DFT results

Formula & Space group & System & measured & Theory & Remark & Magnetic moment per atom [Bohr magnetons per atom] \\
\hline
tetragonal FePdPt$_2$ & P4/mmm & constrained to the FePdNi$_2$ lattice & - & revTPSS & - & 1.0 \\
cubic SRO & - & - & SrRuO3 (orthorhombic): saturation moment per atom 0.28 μB (low temperature) & PW91 & not the ground state & 0.4 \\
cubic nickel & Fm-3m & - & saturation moment per atom 0.62 μB (0 K) & PBE & - & 0.6 \\
B2 MgGd & Pm-3m & - & net moment 2.5 μB/atom (roughly, the net moment of a canted state, at a low temperature, by magnetisation measurements) & PBE & - & 3.8 \\
FeVO3 & R3c & -1.5% biaxial strain in the (0001) plane & unstrained FeVO3 (phase not stated): saturation moment per atom 0.03 μB (4.2 K, at 11 kG, weak net moment, vibrating coil magnetometer) & r2SCAN & - & 1.1 \\
monoclinic NiAsVO$_5$ & C2/c & - & - & r2SCAN & - & 0.5 \\
LiCuMn4S8 & F-43m & - & - & PBEsol & - & 0.7 \\
orthorhombic manganese selenide & Cmc2$_1$ & +2% strain applied along the [010] axis & - & PBE & - & 0.0 \\